Crystal & Space group & Theory & Cell volume per atom [Å^3/atom] & observed \\
\hline
perovskite lanthanum tungsten nitride & - & r2SCANh & 13 & - \\
Li₄Ba₃Si₂N₆ & C2/m, #12 & DFT (r2SCAN) & 13 & - \\
Fe₄Ni₂B₃ & I4/mcm, #140 & DFT (r2SCAN) & 9 & - \\
Ir₂B₃ & C2/m, #12 & DFT (r2SCAN) & 10 & - \\
Tl₂Cu₂ZrTe₄ & P4₂/mcm, #132 & DFT (r2SCAN) & 30 & - \\
Sr₁₈Dy₇Ga₅O₃₆ & P-3, #147 & hybrid DFT (HSE06) & 14 & - \\
Ca₄FeO₅ & I4/mmm, #139 & r2SCAN+U & 13 & - \\
ScPtSn & P-62c, #190 & DFT (r2SCAN) & 19 & volume 19.13 Å³/atom (diffraction) \\
VCoGe & F-43m, #216 & DFT (r2SCAN) & 14 & - \\
Na₃Cr₅O₈ & P6₃/mmc, #194 & r2SCAN+U & 10 & - \\
TaV₂H & P6₃/mmc, #194 & DFT (r2SCAN) & 12 & - \\
CsLaZnTe₃ & Cmcm, #63 & DFT (r2SCAN) & 40 & volume 37.97 Å³/atom (153 K, diffraction) \\